Relaxed structures from a DFT study of B on In's site in In2O3 (Ia-3); C2-symmetric In site, B relaxed off the site

They can include metastable forms, forms that only their symmetry keeps from distorting, and reference structures, such as a clean host or a free molecule. Many lattices were held, and may come from another functional.

A supercell with the defect (1 B, 31 In and 48 O atoms, charge +2), relaxed in r2SCAN:
80
Lattice="0 0 -10.1756 0 10.1756 0 10.1756 0 0" pbc="T T T"
In 7.628 7.321 -10.16
O 3.859 1.535 -9.458
O 6.49 3.756 -9.199
O 8.945 8.831 -9.16
O 1.369 6.611 -9.13
O 6.5 0.94 -8.755
O 9.256 1.429 -8.849
O 0.962 3.761 -8.843
O 8.746 6.031 -8.754
O 5.977 6.625 -8.841
O 3.729 4.186 -8.731
O 3.829 8.814 -8.728
O 2.661 9.574 -8.158
In 5.024 2.466 -8.007
In 10.038 7.474 -7.856
In 8.016 -0.001 -7.612
In 2.213 5.109 -7.615
In 7.195 5.064 -7.633
In 10.129 2.626 -7.352
In 5.054 7.667 -7.238
B 2.938 10.122 -6.791
O 3.952 1.103 -6.577
O 8.78 4.129 -6.522
O 3.713 6.15 -6.485
O 6.429 9.179 -6.509
O 1.663 0.508 -6.38
O 5.968 3.561 -6.443
O 0.954 6.438 -6.384
O 9.196 8.72 -6.395
O 8.905 1.337 -6.081
O 1.403 3.613 -6.104
O 6.489 6.407 -6.066
O 3.556 8.984 -6.004
In 5.148 0.004 -5.06
In 2.552 2.145 -5.083
In 7.645 2.871 -5.116
In 10.17 5.033 -5.051
In 5.071 5.075 -5.101
In 7.627 7.931 -5.055
In 2.52 7.299 -5.041
In 0.046 10.117 -5.039
O 6.555 1.335 -4.167
O 3.65 3.725 -4.182
O 8.752 6.409 -4.095
O 1.446 8.792 -3.977
O 9.193 3.638 -3.752
O 4.121 6.523 -3.753
O 3.791 0.978 -3.66
O 0.995 1.414 -3.742
O 6.437 4.119 -3.699
O 1.334 6.031 -3.651
O 6.079 8.741 -3.728
O 8.848 9.179 -3.635
In 5.113 2.572 -2.902
In 0 7.613 -2.845
In 7.304 0.009 -2.554
In 2.899 5.069 -2.581
In 2.246 0.036 -2.505
In 7.955 5.082 -2.544
In 0.014 2.574 -2.216
In 5.117 7.614 -2.202
O 8.825 1.015 -1.463
O 6.113 1.45 -1.403
O 4.135 3.718 -1.403
O 1.345 4.145 -1.42
O 6.447 6.077 -1.408
O 3.768 9.178 -1.402
O 9.202 6.545 -1.317
O 0.985 8.784 -1.211
O 1.419 1.362 -0.963
O 8.749 3.765 -0.978
O 3.671 6.407 -0.992
O 6.52 8.867 -0.919
In 10.114 0.077 -0.091
In 2.558 7.896 -0.104
In 5.086 0.084 -0.043
In 7.614 2.236 -0.015
In 2.561 2.94 -0.024
In 5.09 5.086 -0.002
In 10.158 5.118 -0.017

A supercell with the defect (1 B, 63 In and 96 O atoms, charge +2), relaxed in r2SCAN:
160
Lattice="-10.1756 -10.1756 0 -10.1756 0 -10.1756 0 -10.1756 -10.1756" pbc="T T T"
O -11.405 -11.536 -19.356
O -14.28 -13.838 -19.013
O -16.615 -16.206 -18.926
In -13.123 -15.336 -17.821
In -12.342 -10.178 -17.792
In -15.262 -12.735 -17.466
In -10.204 -7.58 -17.528
B -7.241 -10.222 -16.983
O -16.406 -19.246 -16.766
O -16.618 -14.296 -16.686
O -13.89 -11.169 -16.702
O -14.387 -16.818 -16.62
O -11.147 -11.628 -16.596
O -8.521 -9.655 -16.585
O -18.935 -16.739 -16.283
O -11.444 -8.836 -16.262
O -13.842 -13.97 -16.247
In -12.735 -17.479 -15.278
In -15.283 -15.3 -15.291
In -17.8 -13.067 -15.257
In -12.736 -12.413 -15.251
In -15.247 -10.177 -15.274
In -7.632 -8.036 -15.255
In -10.164 -5.115 -15.263
In -10.189 -15.298 -15.233
In -10.132 -10.245 -15.234
O -13.794 -8.84 -14.356
O -13.834 -19.012 -14.285
O -16.704 -16.647 -14.325
O -11.607 -13.934 -14.281
O -8.737 -11.558 -14.219
O -11.175 -16.704 -13.921
O -13.934 -16.241 -13.854
O -16.228 -13.868 -13.924
O -14.282 -11.601 -13.926
O -9.193 -8.776 -13.927
O -11.122 -6.53 -13.93
O -19.001 -14.307 -13.842
O -8.843 -14.313 -13.825
O -11.514 -11.175 -13.842
O -6.411 -9.212 -13.85
In -15.26 -17.808 -13.054
In -10.175 -12.735 -13.024
In -17.458 -15.304 -12.75
In -12.397 -15.265 -12.72
In -13.032 -10.165 -12.741
In -7.952 -10.183 -12.69
In -2.894 -10.182 -12.714
In -12.367 -5.098 -12.723
In -10.169 -17.771 -12.395
In -15.236 -12.742 -12.409
In -10.162 -7.645 -12.376
In -5.077 -12.721 -12.35
O -11.555 -19.327 -11.643
O -8.832 -16.224 -11.611
O -13.921 -14.289 -11.586
O -16.611 -11.193 -11.603
O -6.397 -11.135 -11.587
O -11.485 -9.22 -11.6
O -14.22 -8.725 -11.593
O -8.823 -6.049 -11.59
O -11.172 -13.829 -11.508
O -9.187 -11.602 -11.492
O -4.124 -8.751 -11.51
O -6.054 -6.518 -11.52
O -11.117 -3.652 -11.511
O -19.378 -11.579 -11.421
O -16.685 -13.967 -11.175
O -11.591 -6.433 -11.159
O -11.608 -16.595 -11.145
O -6.505 -13.903 -11.138
O -13.874 -11.505 -11.145
O -3.607 -11.503 -11.099
O -8.725 -8.821 -11.142
In -10.257 -20.285 -10.29
In -17.8 -12.463 -10.305
In -15.268 -10.102 -10.258
In -7.617 -17.429 -10.218
In -10.189 -15.241 -10.182
In -12.734 -13.03 -10.165
In -7.621 -12.375 -10.156
In -10.154 -10.174 -10.159
In -12.702 -7.984 -10.179
In -2.572 -7.938 -10.187
In -7.622 -7.278 -10.163
In -15.257 -5.096 -10.182
In -10.176 -5.093 -10.188
In -5.086 -5.084 -10.171
In -12.701 -2.898 -10.176
In -5.075 -10.169 -10.149
O -16.508 -8.671 -9.489
O -8.77 -13.912 -9.201
O -11.589 -11.515 -9.194
O -6.494 -8.81 -9.185
O -13.85 -6.463 -9.214
O -3.669 -6.395 -9.193
O -8.785 -3.578 -9.141
O -9.215 -16.675 -8.861
O -0.94 -8.774 -8.852
O -14.384 -13.728 -8.84
O -6.046 -11.591 -8.817
O -13.892 -9.263 -8.774
O -11.122 -8.733 -8.829
O -9.194 -6.443 -8.819
O -11.556 -4.172 -8.761
O -11.561 -14.277 -8.747
O -16.535 -11.549 -8.743
O -8.822 -11.149 -8.724
O -3.697 -9.185 -8.735
O -6.433 -6.025 -8.732
O -17.699 -10.782 -8.172
In -10.177 -12.725 -7.965
In -15.328 -7.729 -8.037
In -5.085 -7.62 -7.958
In -10.3 -2.699 -7.875
In -7.971 -15.266 -7.65
In -12.364 -10.18 -7.63
In -7.283 -10.174 -7.618
In -7.962 -5.072 -7.601
In -2.913 -5.048 -7.623
In -10.173 -7.625 -7.285
In -5.12 -2.496 -7.24
O -13.945 -11.154 -6.502
O -8.827 -9.202 -6.499
O -11.554 -6.067 -6.513
O -1.351 -6.051 -6.528
O -6.449 -4.025 -6.493
O -9.204 -13.882 -6.426
O -11.147 -11.61 -6.412
O -6.048 -8.754 -6.426
O -4.111 -6.493 -6.435
O -9.217 -3.696 -6.393
O -11.601 -8.845 -6.054
O -8.755 -6.433 -6.057
O -3.677 -3.723 -6.058
O -6.504 -11.526 -6.044
O -6.627 -1.185 -6.02
In -12.7 -12.39 -5.073
In -15.215 -10.176 -5.051
In -10.167 -10.172 -5.073
In -7.617 -7.971 -5.089
In -2.511 -7.293 -5.107
In -5.078 -5.07 -5.078
In -7.657 -2.881 -5.052
O -6.502 -6.415 -4.151
O -8.737 -11.528 -4.056
O -1.413 -3.758 -4.112
O -6.056 -3.628 -3.751
O -9.186 -8.742 -3.737
O -3.716 -6.055 -3.686
O -4.098 -1.44 -3.725
O -11.501 -11.152 -3.634
O -6.399 -9.195 -3.648
In -10.168 -12.73 -2.886
In -5.058 -7.606 -2.914
In -7.275 -5.071 -2.552
In -7.948 -10.142 -2.539
O -6.036 -6.455 -1.404
O -3.721 -4.106 -1.429
O -8.777 -8.835 -0.971

A supercell with the defect (1 B, 31 In and 48 O atoms, charge +2), relaxed in HSE06:
80
Lattice="0 0 -10.1514 0 10.1514 0 10.1514 0 0" pbc="T T T"
In 7.614 7.296 -10.141
O 3.868 1.535 -9.451
O 6.48 3.742 -9.182
O 1.368 6.595 -9.11
O 8.933 8.805 -9.14
O 9.239 1.421 -8.834
O 0.963 3.752 -8.828
O 5.969 6.602 -8.822
O 6.494 0.932 -8.742
O 3.721 4.17 -8.717
O 8.726 6.011 -8.74
O 3.806 8.793 -8.699
O 2.684 9.548 -8.131
In 5.021 2.453 -7.996
In 10.012 7.442 -7.842
In 7.177 5.048 -7.62
In 2.211 5.09 -7.601
In 8.005 10.144 -7.6
In 10.096 2.629 -7.343
In 5.049 7.641 -7.222
B 2.953 10.09 -6.766
O 3.959 1.091 -6.558
O 8.758 4.116 -6.508
O 3.707 6.131 -6.472
O 6.422 9.147 -6.497
O 5.961 3.548 -6.436
O 0.957 6.412 -6.374
O 9.181 8.692 -6.387
O 1.685 0.495 -6.342
O 8.892 1.329 -6.078
O 1.398 3.592 -6.099
O 6.477 6.384 -6.055
O 3.565 8.952 -5.985
In 2.548 2.128 -5.072
In 7.631 2.86 -5.107
In 5.062 5.054 -5.094
In 0 5.015 -5.042
In 2.519 7.272 -5.03
In 7.616 7.906 -5.048
In 0.056 10.085 -5.033
In 5.145 10.148 -5.048
O 6.546 1.327 -4.163
O 3.646 3.707 -4.178
O 8.737 6.388 -4.087
O 1.448 8.759 -3.965
O 3.788 0.97 -3.651
O 0.998 1.401 -3.731
O 9.175 3.625 -3.748
O 6.426 4.1 -3.696
O 4.115 6.498 -3.746
O 6.076 8.714 -3.721
O 1.337 6.009 -3.647
O 8.835 9.15 -3.634
In 5.104 2.56 -2.901
In 0.005 7.588 -2.844
In 7.294 0.003 -2.556
In 2.899 5.049 -2.58
In 2.246 0.028 -2.501
In 7.941 5.064 -2.543
In 0.02 2.562 -2.215
In 5.112 7.59 -2.201
O 8.808 1.009 -1.465
O 6.111 1.443 -1.41
O 4.129 3.707 -1.407
O 1.349 4.126 -1.42
O 6.438 6.059 -1.408
O 3.766 9.147 -1.398
O 9.186 6.523 -1.319
O 0.992 8.758 -1.205
O 1.419 1.352 -0.965
O 8.733 3.75 -0.985
O 3.67 6.387 -0.996
O 6.511 8.84 -0.924
In 5.085 0.085 -0.057
In 10.089 0.073 -0.101
In 2.56 7.867 -0.109
In 7.601 2.226 -0.021
In 2.561 2.928 -0.029
In 5.081 5.067 -0.006
In 10.138 5.1 -0.025

A supercell with the defect (1 B, 31 In and 48 O atoms, charge +2), relaxed in PBEsol:
80
Lattice="0 0 -10.1698 0 10.1698 0 10.1698 0 0" pbc="T T T"
In 7.629 7.31 -10.159
O 3.853 1.52 -9.442
O 6.492 3.745 -9.196
O 8.944 8.819 -9.16
O 1.373 6.595 -9.13
O 6.499 0.934 -8.755
O 9.254 1.418 -8.846
O 0.972 3.749 -8.843
O 8.748 6.021 -8.756
O 5.983 6.612 -8.839
O 3.735 4.174 -8.731
O 3.81 8.808 -8.725
O 2.662 9.571 -8.149
In 5.03 2.461 -8.006
In 10.037 7.463 -7.86
In 2.217 5.099 -7.616
In 7.195 5.057 -7.632
In 8.018 10.163 -7.613
In 10.131 2.617 -7.348
In 5.054 7.659 -7.24
B 2.945 10.113 -6.788
O 3.961 1.099 -6.571
O 8.783 4.12 -6.523
O 3.717 6.141 -6.484
O 6.432 9.168 -6.508
O 1.669 0.513 -6.377
O 5.976 3.559 -6.444
O 0.963 6.43 -6.387
O 9.196 8.713 -6.399
O 8.905 1.331 -6.082
O 1.41 3.609 -6.105
O 6.488 6.402 -6.069
O 3.562 8.974 -5.999
In 5.152 -0.001 -5.058
In 2.559 2.136 -5.083
In 7.646 2.866 -5.118
In 0.001 5.024 -5.055
In 5.075 5.068 -5.103
In 7.629 7.923 -5.059
In 2.525 7.288 -5.042
In 0.054 10.105 -5.042
O 6.557 1.331 -4.163
O 3.658 3.716 -4.181
O 8.756 6.4 -4.099
O 1.449 8.781 -3.98
O 9.192 3.632 -3.753
O 4.124 6.512 -3.755
O 3.795 0.973 -3.658
O 1.001 1.405 -3.743
O 6.441 4.111 -3.704
O 1.339 6.022 -3.656
O 6.084 8.731 -3.73
O 8.849 9.167 -3.641
In 5.118 2.565 -2.906
In 0.005 7.601 -2.852
In 7.304 0.001 -2.556
In 2.906 5.058 -2.586
In 2.249 0.028 -2.508
In 7.96 5.073 -2.547
In 0.022 2.566 -2.217
In 5.123 7.603 -2.204
O 8.825 1.009 -1.465
O 6.116 1.441 -1.404
O 4.139 3.709 -1.404
O 1.353 4.134 -1.422
O 6.451 6.067 -1.409
O 3.771 9.163 -1.404
O 9.201 6.532 -1.322
O 0.992 8.771 -1.219
O 1.424 1.354 -0.967
O 8.753 3.754 -0.983
O 3.681 6.393 -1.001
O 6.517 8.855 -0.926
In 10.114 0.069 -0.096
In 2.562 7.877 -0.114
In 5.085 0.08 -0.048
In 7.616 2.226 -0.018
In 2.569 2.933 -0.028
In 5.095 5.075 -0.005
In 10.159 5.107 -0.021
